As measured, Pt (Fm-3m) has a volume of 15.09 Å³/atom (diffraction).
Task: estimate the DFT (r2SCAN) result for Pt (platinum).
Answer: volume 15.3 Å³/atom

Q: What does PET-OMat-S (machine-learned potential) give for NiAs-type aluminum phosphide (space group P63/mmc) (+1% isotropic strain within the (0001) plane)?
A: The volume is 16.4 Å³/atom.